DFT results

Calculations on SSe4TeW3 in Cm (at 2 gigapascals) with r2SCAN+D3(BJ) yield a volume of 20.2 Å³ per atom.
As measured, AlBBaF2O3 (P63/m) at ambient pressure has a volume of 12.12 Å³/atom (diffraction). Calculations on AlBBaF2O3 in P63/m (at 12 gigapascals) with r2SCAN meta-GGA yield a volume of 10.8 Å³ per atom.